DFT results

Within GGA-PBEsol, VNbO₄ [Cmmm] (biaxial ε∥ = +2.25%, (001) plane) (remark: not the ground state) is found to have a net magnetic moment μ of 0.00 μB per atom. Within DFT-LDA, Ga₅P₂As₂Sb [Cm] (lattice parameters set to In₅P₂As₂Sb values) is found to have an average nearest-neighbor distance of 2.560 Å and a ⟨dNN⟩ (Ga site, 4-fold coordination) of 2.618 Å. NbLiNaSe₂ [P3m1] was studied in GGA-PBE, where its unit-cell parameter a equals 3.573 Å, its cell length c equals 10.07 Å, its crystallographic density Dx equals 4.190 g/cm³ and its average nearest-neighbor distance equals 2.688 Å. Within GGA-PBE, Ga₂PSb [P4̄m2] (remark: doubtful: the gap is so narrow that the bands may be crossed or inverted) is found to have a calculated bandgap energy of 0.02 eV. Al₃Ga₃N₅P [P3m1] was studied in GGA-PBEsol (remark: doubtful: it includes the strain energy of another functional's geometry), where its formation energy per atom equals -0.77 eV per atom. 2H-copper(I) aluminate was studied in DFT-LDA, where its volume per atom equals 9.6 Å3/atom. As measured, CuAlO2 (P63/mmc) has a volume of 9.99 Å³/atom (diffraction). Within GGA-PBEsol, AuPt [R3̄m] is found to have a Debye temperature ΘD from the average sound velocity of 216.6 K. SnGe₇S₂Se₆ [Pm] (biaxial ε∥ = -0.8%, (001) plane) was studied in PBE0@PBE, where its calculated bandgap energy equals 1.44 eV. PtIr₆ [R3̄m] (ε = +1% along [0001], all other strain components zero) was studied in GGA-PBE, where its near-Fermi-level density of states (DOS, window half-width ≈ 0.2 eV) equals 1.113 states/eV per atom, its strain energy per atom equals 2.663 meV per atom and its longitudinal stress in uniaxial tension (+) or compression (−) equals 5.715 GPa. Within GGA-PBEsol, Al₄PAs₂Sb [R3m] is found to have a unit-cell parameter a of 4.063 Å, a cell length c of 39.92 Å, a crystallographic density Dx of 3.584 g/cm³ and an average nearest-neighbor distance of 2.453 Å. Within GGA-PBEsol, a freestanding sheet of TiHfSe₃Te (remark: doubtful) is found to have a work function φ of 5.07 eV. Within GGA-PBEsol, BiSbO₄ (bismuth antimonate) [Cmmm] (lattice parameters set to BiVO₄ values) is found to have a harmonic average of the effective mass of holes over crystal directions of 0.641 m₀. Within DFT-LDA, SiSn [R3̄m] is found to have a volume per atom of 26.2 Å3/atom. Within CHGNet 0.3.0 (machine-learned potential), Ti₄CN₃ [R3̄m] (biaxial ε∥ = +3%, (0001) plane) is found to have a volume per atom of 10.0 Å3/atom. Within PET-OMAD-S (machine-learned potential), Al₂W₃Ti₃C₄ [P3m1] is found to have a polycrystalline shear modulus in the Voigt-Reuss-Hill approximation of 126.7 GPa, a Young's modulus (Voigt–Reuss–Hill average) of 314.6 GPa, a C11 of 360.9 GPa, a C12 of 116.6 GPa, a C13 of 133.3 GPa and a C33 of 334.4 GPa. Mo₂S₃Se [P3̄m1] was studied in GFN1-xTB (tight binding) (remark: doubtful: it relaxed to a cell whose proportions differ from the given one's by over 8%), where its volume per atom equals 18.5 Å3/atom. BaSiO₃ (barium metasilicate) [Amm2] (biaxial ε∥ = -1%, (001) plane) was studied in MACE-MPA-0 (machine-learned potential), where its strain energy per atom equals 2.131 meV per atom and its direction-averaged in-plane stress σip (positive for tension) equals -2.472 GPa. Within SevenNet-l3i5 (machine-learned potential), CuSbSe₂ (copper antimony diselenide) [R3m] is found to have a lowest Γ-point phonon frequency excluding acoustic modes (imaginary reported as negative) of -25.73 cm^-1. InPb₂PO₆ [P4/mmm] was studied in MACE-MPA-0 (machine-learned potential), where its volume per atom equals 13.0 Å3/atom. Within DFT-LDA, a freestanding sheet of ZrHf₂S₃Se₃ is found to have an IP of 5.83 eV. SnTi₂WS₈ [C2/m] was studied in GFN1-xTB (tight binding) (remark: without LO-TO splitting), where its highest-frequency Γ mode without LO–TO splitting equals 369 cm^-1. NbCo₄Li₃O₈ [C2/m] was studied in PBE+U, where its net magnetic moment μ equals 0.00 μB per atom. Within PET-OMat-S (machine-learned potential), NiRhRu₂ [P3m1] is found to have a compression modulus of 250 GPa. Tl2In2IClBr2 [P4mm] (-2.4% uniaxial strain along [110]) was studied in HSE06@PBE, where its calculated bandgap energy equals 2.01 eV.